In2S3 (R-3c); DFT-PBEsol (remark: without LO-TO splitting); maximum zone-center phonon frequency (no LO-TO splitting) 334 cm-1; vs expt.: In2S3 (tetragonal defect spinel, I41/amd): highest zone-centre phonon 367 cm⁻¹ (Raman scattering)
Mg₂Zr₃ (R3̄m), same cell size and shape as Ti₃Mg₂; DFT-PBEsol (remark: without LO-TO splitting); maximum zone-center phonon frequency (no LO-TO splitting) 377 cm-1
Al₃CuCo₂ (Cmmm); HSE12s (remark: without LO-TO splitting); maximum zone-center phonon frequency (no LO-TO splitting) 370 cm-1
InMgAgS₃ (Cm); PET-OMat-S (machine-learned potential) (remark: without LO-TO splitting); maximum zone-center phonon frequency (no LO-TO splitting) 349 cm-1
SbAlB₂P₄ (Pm); DFT-PBEsol (remark: without LO-TO splitting); maximum zone-center phonon frequency (no LO-TO splitting) 681 cm-1
Mg2Zn5S7 (R3m); DFT-r2SCAN (remark: without LO-TO splitting); maximum zone-center phonon frequency (no LO-TO splitting) 412 cm-1
MgSe (P4₂/mnm), +0.8% equibiaxial strain in (100); r²SCAN+D3(BJ) (remark: without LO-TO splitting); maximum zone-center phonon frequency (no LO-TO splitting) 320 cm-1
ordered Cd₀.₂Hg₀.₆Zn₀.₂S (R3m), P = 2 GPa; PET-OMat-S (machine-learned potential) (remark: without LO-TO splitting); maximum zone-center phonon frequency (no LO-TO splitting) 315 cm-1
ZnPbSe₂ (Cm); DFT-HSE06 (remark: without LO-TO splitting); maximum zone-center phonon frequency (no LO-TO splitting) 218 cm-1
AgSbF₆ (R3̄); PBEsol+D3(BJ) (remark: without LO-TO splitting); maximum zone-center phonon frequency (no LO-TO splitting) 585 cm-1
MgHfCu2Ga2 (P-3m1); PET-OMAD-S (machine-learned potential) (remark: without LO-TO splitting); maximum zone-center phonon frequency (no LO-TO splitting) 276 cm-1
RhCe₂ (R3̄m); DFT-PBEsol (remark: without LO-TO splitting); maximum zone-center phonon frequency (no LO-TO splitting) 143 cm-1
ordered Cd₀.₂Zn₀.₈O (R3m), +2% equibiaxial strain in (0001); DFT-PBEsol (remark: without LO-TO splitting); maximum zone-center phonon frequency (no LO-TO splitting) 549 cm-1
RaAuSeF (P4/nmm), -0.5% biaxial strain in the (110) plane; DFT-r2SCAN (remark: without LO-TO splitting); maximum zone-center phonon frequency (no LO-TO splitting) 248 cm-1
La2SeF2Cl2 (R-3m), -1.2% uniaxial strain along [1-100]; HSE06+D3(BJ) (remark: without LO-TO splitting); maximum zone-center phonon frequency (no LO-TO splitting) 342 cm-1
CuIn (P6₃/mmc), P = 5 GPa; DFT-r2SCAN (remark: without LO-TO splitting); maximum zone-center phonon frequency (no LO-TO splitting) 271 cm-1
GaCo₂Y₃ (P4/mmm), -2.25% equibiaxial strain in (001); DFT-r2SCAN (remark: without LO-TO splitting); maximum zone-center phonon frequency (no LO-TO splitting) 188 cm-1
Ni₅Co (P4/mmm), +1.6% strain along [110], no Poisson relaxation; MEAM (force field) (remark: without LO-TO splitting); maximum zone-center phonon frequency (no LO-TO splitting) 311 cm-1
Al₂Nb (P6/mmm); vdW-DF3-opt2 (remark: without LO-TO splitting); maximum zone-center phonon frequency (no LO-TO splitting) 383 cm-1
Al₃Cu₂Pt (Cmmm); DFT-PBEsol (remark: without LO-TO splitting); maximum zone-center phonon frequency (no LO-TO splitting) 344 cm-1
Ni₂LiP₂ (I4/mmm), +3% equibiaxial strain in (001); DFT-HSE06 (remark: without LO-TO splitting); maximum zone-center phonon frequency (no LO-TO splitting) 493 cm-1
ZrBi₂CaO₆ (R3); DFT-r2SCAN (remark: without LO-TO splitting); maximum zone-center phonon frequency (no LO-TO splitting) 647 cm-1
Mn2OsSi (Pmmm), +2.4% biaxial strain in the (100) plane, other dimensions held; DFT-r2SCAN (remark: doubtful: the run may have ended in a false, metastable or unconverged electronic or spin state; without LO-TO splitting); maximum zone-center phonon frequency (no LO-TO splitting) 338 cm-1
GaVO4 (F-43m); DFT-PBEsol (remark: without LO-TO splitting); maximum zone-center phonon frequency (no LO-TO splitting) 1022 cm-1